DFT results

Crystal & Space group & Case & Functional & Remark & Result & measured \\
\hline
(100)-oriented orthorhombic GeSi5 surface & Imm2, No. 44 & 5.8-Å-thick slab passivated with hydrogen & PBE0@PBE & - & theoretical energy band gap 2.86 eV & - \\
trigonal ordered Sn0.25Ge0.75 & P3m1, No. 156 & neutral Ge interstitial (Ge_{i}), supercell size: 36 atoms & revTPSS & - & average DOS within approximately ±0.4 eV of the Fermi level 0.169 states/eV per atom & - \\
Al3InGa2As6 & P1 & - & PBE+D3 & doubtful: it includes the strain energy of another functional's geometry & energy relative to the composition-weighted average of In2GaAs3 and Al2GaAs3 in their Imm2 forms 4.214 meV atom⁻¹ & - \\
hexagonal Ba2Ag2CS & P-6m2, No. 187 & As at the C position (AsC), 1/4 substitution & PBE & doubtful: it includes the strain energy of another functional's geometry & substitution energy -4.21 eV & - \\
hexagonal Ca4Sb2Se & P-6m2, No. 187 & - & HSE06@PBE & - & theoretical max. energy gap near EF 1.800 eV; theoretical HOMO-LUMO gap 1.800 eV & - \\
orthorhombic PtSi & Pnma, No. 62 & As at the Si position (AsSi), 1/16 substitution & r2SCAN & - & average DOS within approximately ±0.4 eV of the Fermi level 0.251 states/eV per atom & - \\
(11-20)-oriented rhombohedral NaNCO surface & R3m, No. 160 & thickness t = 5.2 Å & PBE & - & CBM depth below vacuum 1.43 eV & - \\
orthorhombic TiW6 & Fmmm, No. 69 & - & r2SCAN & - & mean atomic volume 16.0 Å³/atom & - \\
orthorhombic ordered Ta0.5Nb0.5 & Cmmm, No. 65 & - & PET-OMAD-S (machine-learned potential) & - & mean atomic volume 17.6 Å³/atom & - \\
orthorhombic PbSiGe6 & Amm2, No. 38 & - & GFN1-xTB (tight binding) & - & transverse wave speed cT in a polycrystalline solid 2.216 km/s; θD from the mean sound velocity 248.7 K & - \\
(110)-oriented full-Heusler Co2FeSi surface & - & thickness t = 7.9 Å & PBE & - & spin polarization P close to the Fermi level -20.73 %; max. atomic spin moment ms 2.929 μ_B & - \\
orthorhombic TaPtSi2 & Pmn2_1, No. 31 & - & PBEsol & - & mean atomic volume 15.6 Å³/atom & - \\
rhombohedral MgCdAlIn3S8 & R3m, No. 160 & - & PET-OMAD-S (machine-learned potential) & - & E_form -0.83 eV per atom & - \\
Cu2Cd3Sn3O8 & C2 & Ag substituting for Sn (site 2 of 2), 1 in 6 & PBEsol & - & substitution energy 1.27 eV & - \\
(100)-oriented monoclinic ZnSnO3 surface & C2/m, No. 12 & thickness t = 6.3 Å & HSE06@PBE & - & theoretical energy band gap 2.21 eV & bulk ZnSnO3 (R-3): band gap = 3.7 eV (powder, optical absorption) \\
orthorhombic SnSO4 & Pnma, No. 62 & - & HSE06@PBE & - & theoretical smallest valence-to-conduction band gap at the same k-point 5.307 eV & - \\